Simulation summary

| Crystal | Symmetry | Case | Method | Result | measured |
|---|---|---|---|---|---|
| RuAsSe | P21, monoclinic | - | LDA | calculated direct band gap 1.040 eV | - |
| CO2-III | Cmce, orthorhombic | +2.25% biaxial strain in the (010) plane | PBEsol+D3(BJ) | calculated direct band gap 6.982 eV | - |
| Fr4K2ICl5 | P-3m1, trigonal | at 2 GPa | HSEsol | calculated direct band gap 4.336 eV | - |
| RbKS5 | Cm, monoclinic | - | r2SCANh | calculated direct band gap 2.220 eV | - |
| AuP3O8 | C2/m | - | GGA-PBEsol | calculated direct band gap 3.000 eV | - |
| C14H8S2 | P21/c | - | HSE06+D3(BJ) | calculated direct band gap 3.434 eV; GH 4.61 GPa; Young's modulus E in the Hill approximation 12.13 GPa; polycrystalline Poisson's ratio ν (Hill average) 0.314 | optical gap = 3.25 eV (powder, absorption edge in diffuse reflectance) |
| BaCaSr2Zn2Bi4 | Cm, monoclinic | +1.5% biaxial strain in the (001) plane | HSE | calculated direct band gap 0.263 eV | - |
| MgZn3O4 | Pm | +0.75% uniaxial strain along [001] | HSE06@PBE | calculated direct band gap 3.104 eV | MgZn3O4 (alloy, P63mc): band gap = 3.83 eV (film, optical absorption) |
| C20H12N4S4 | C2/c, monoclinic | at 3 GPa | LDA | calculated direct band gap 1.185 eV | - |
| Sn2HfSe5S | Cm, monoclinic | on the lattice of Sn2PtSe5S | r2SCAN+D3(BJ) | calculated direct band gap 0.973 eV | - |
| C2N2Te3 | Pnma, orthorhombic | - | evGW0@PBEsol | calculated direct band gap 3.033 eV | - |
| Pb5S2Se2Te | C2/m, monoclinic | - | SOGGA | calculated direct band gap 0.380 eV | - |